1. KZnAs [P6₃/mmc]: r²SCAN volume 26.2 Å3/atom; vs experimental value: volume = 26.43 Å³/atom (diffraction)
2. Zr₈Mo₁₅O₆₀(SeO₄) [Cm]: rev-vdW-DF2 volume 15.9 Å3/atom
3. ordered Ge₀.₀₆₂₅Si₀.₉₃₇₅ [P1]: HSE volume 20.3 Å3/atom
4. ordered InAs₀.₈₇₅P₀.₁₂₅ [F-43m]: HSE volume 28.1 Å3/atom
5. Sc₇W₁₂ReO₄₈ [P1]: r²SCAN volume 18.3 Å3/atom
6. ErCu4P2 [P42/mnm]: r²SCAN volume 13.8 Å3/atom
7. KAlSi3O8 [P-1]: r²SCAN volume 14.0 Å3/atom
8. lutetium oxysulfide (Lu₂O₂S) [P-3m1]: r2SCAN+D4 volume 15.2 Å3/atom